DFT results

With DFT-HSE06, we obtain for Al2GeMgN4 [#121] (under biaxial strain of +3% in the (100) plane, other dimensions fixed) a computed E_gap of 4.12 eV.
Calculations on A15 AuV3 (+1.6% equibiaxial strain in (110)) with BLYP yield a volume per atom of 15.3 Å3/atom. As measured, unstrained AuV3 (Pm-3m) has a volume of 15.57 Å³/atom (diffraction).
With DFT-r2SCAN, we obtain for Ga2N7Sc2Y3 [#166] an E_form of -1.42 eV atom⁻¹.
Calculations on Al4As3N [#25] with DFT-HSE06 yield a volume per atom of 19.0 Å3/atom.
Calculations on I6InNa2Y [#146] with SCAN+rVV10 yield a volume per atom of 39.9 Å3/atom.
With rev-vdW-DF2, we obtain for CrVZr2 [#166] (same cell size and shape as Zr2VMo) an average DOS within approximately ±0.4 eV of the Fermi level of 1.448 states/eV per atom, a near-E_F spin polarization of -29.18 % and a maximum spin magnetic moment on a single atom of 1.850 Bohr magnetons.
With DFT-r2SCAN, we obtain for AlCaGa3 [#119] an E_form of -0.41 eV atom⁻¹.
With SevenNet-l3i5 (machine-learned potential), we obtain for GdVO4 [I41/amd] a lowest zone-centre optic mode frequency (negative when imaginary) of 94.32 cm⁻¹.
Calculations on cubic trilithium antimonide (+2% equibiaxial strain in (001)) with DFT-PBEsol yield a volume per atom of 17.4 Å3/atom. Measurements on unstrained Li3Sb (Fm-3m) find a volume of 17.64 Å³/atom (diffraction).
With r²SCAN+rVV10, we obtain for stannite-type CuInMn2Se4 [#121] a net magnetization of 0.00 μB/atom.
With DFT-r2SCAN, we obtain for AlGa2Ta [#139] a volume per atom of 15.5 Å3/atom.
Calculations on Cu3Zn5 [#123] with DFT-r2SCAN yield an average DOS within approximately ±0.2 eV of the Fermi level of 0.216 states/eV per atom.
Calculations on ordered NaMg0.5Zn0.5Sb0.75As0.25 [#42] with AM05 yield a volume per atom of 26.4 Å3/atom.
Calculations on PbS3SnZn [#156] (same cell size and shape as PbCdSnS3) with DFT-HSE06 yield a computed minimum direct band gap of 0.776 eV.
With DFT-r2SCAN, we obtain for LiMoNaS4 [#82] a volume per atom of 28.5 Å3/atom.
Calculations on elemental manganese [#166] (pressurized to 15 GPa) with CHGNet 0.3.0 (machine-learned potential) yield a volume per atom of 10.1 Å3/atom. In the lab, Mn (I-43m) at ambient pressure shows a volume of 12.21 Å³/atom (298 K, diffraction).
Calculations on titanite-type CaGe2O5 [#15] (-1% equibiaxial strain in (001)) with DFT-PBEsol yield a lowest zone-centre optic mode frequency (negative when imaginary) of 71.92 cm⁻¹, an ε_∞ (isotropic average) of 3.880 and a directionally averaged long-wavelength refractive index of 1.970.
With DFT-PBEsol, we obtain for Au2CdSe3SiTe [#8] a B_0 of 38 GPa.
With DSH, we obtain for MgZnS2 [R3m] (-4.5% biaxial strain in the (0001) plane, other dimensions held) a computed E_gap of 4.72 eV.
With DFT-HSE06, we obtain for BiFe2NbO6 [#146] a maximum spin magnetic moment on a single atom of 3.690 Bohr magnetons.
Calculations on BiF8Li5 [#12] with DFT-r2SCAN yield a volume per atom of 11.3 Å3/atom.
With HSE12s, we obtain for Sr2NiP [Amm2] (on the lattice of Ca2NiP) an average DOS within approximately ±0.2 eV of the Fermi level of 0.543 states/eV per atom and a Fermi velocity averaged over the Fermi surface of 3.170 10⁵ m/s.
With MACE-MPA-0 (machine-learned potential), we obtain for BiGaO6Sr2 [#12] a VRH shear modulus G of 42.85 GPa, a polycrystalline Young's modulus (Hill) of 115.4 GPa, a VRH Poisson's ratio of 0.346, a v_L (polycrystal) of 5.217 km s⁻¹, a v_t (polycrystal) of 2.531 km s⁻¹ and a Debye temperature Θ_D from the average sound velocity of 354.3 K.
Calculations on Cd3HgSe6Zn2 [#1] with MACE-MPA-0 (machine-learned potential) yield a volume per atom of 28.0 Å3/atom.